First-principles data

## KLiTa2O6 [R32]
DFT (PBEsol) results
volume: 12 Å^3/atom

## trigonal SnMgO2 [P3m1, trigonal]
DFT (PBE) results
volume: 17 Å^3/atom

## cubic Rb2SiF6 [Fm-3m], +1% uniaxial strain along [001], other dimensions held
DFT (r2SCAN) results
static relative permittivity: 5

## TiMoP [Pmn21]
PET-MAD-S 1.6 (machine-learned potential) results
volume: 14 Å^3/atom

## Ba3ZrTi2O9 [Pmm2]
DFT (PBEsol) results
volume: 13 Å^3/atom

## trigonal Cd2SSe [P3m1, trigonal], -0.75% uniaxial strain along [0001]
DFT (PBE) results
average lateral strain: 0.232 %

## tetragonal Ag4Na4SeSTe2 [I4mm, tetragonal], +1.2% biaxial strain in the (001) plane
PET-OMat-S+D3(BJ) (machine-learned potential) results
strain energy: 1.257 meV per atom
mean in-plane stress (negative in compression): 0.693 GPa

## Zr3Cd [Pm-3m]
DFT (PBE) results
density of states within about 0.2 eV of the Fermi energy: 0.973 states/eV per atom
average v_F: 2.712 10⁵ m/s
Drude ħω_p (rms average over x, y and z): 3.230 eV
directionally averaged resistivity–mean free path product: 17.84 10⁻¹⁶ Ω m²

## tetragonal FePtF4 [I4/mcm, tetragonal]
PBE+U results
highest spin moment of any atom: 3.800 μB

## rhombohedral In3GaMg2O8 [R-3m, rhombohedral]
MACE-MPA-0 (machine-learned potential) results
lowest Γ-point phonon frequency excluding acoustic modes (imaginary reported as negative): 78.12 cm^-1

## wurtzite gallium monoarsenide [P6_3mc, hexagonal]
RPBE results
volume: 24 Å^3/atom
experimental value: GaAs (F-43m): volume 22.59 Å³/atom (diffraction)

## Ag2TlSe2 [I4/mmm]
DFT (r2SCAN) results
lattice constant a: 4.117 Å
length of lattice vector c: 14.50 Å
density ρ: 7.812 g cm⁻³
average nearest-neighbour interatomic distance: 2.856 Å

## rock-salt indium mononitride
MACE-MPA-0 (machine-learned potential) results
bulk modulus: 171 GPa
experimental value: bulk modulus 170 GPa

## tetragonal MoCrPb2O8 [I-4m2, tetragonal]
MACE-MPA-0 (machine-learned potential) results
lowest Γ-point phonon frequency excluding acoustic modes (imaginary reported as negative): 12.31 cm^-1

## tetragonal Sn2PbBaO6 [P4/mmm, tetragonal]
DFT (PBEsol) results
lowest Γ-point phonon frequency excluding acoustic modes (imaginary reported as negative): -83.10 cm^-1

## hexagonal SnGaMn6 [P-6m2, hexagonal]
revPBE results
computed bandgap energy: 0.0 eV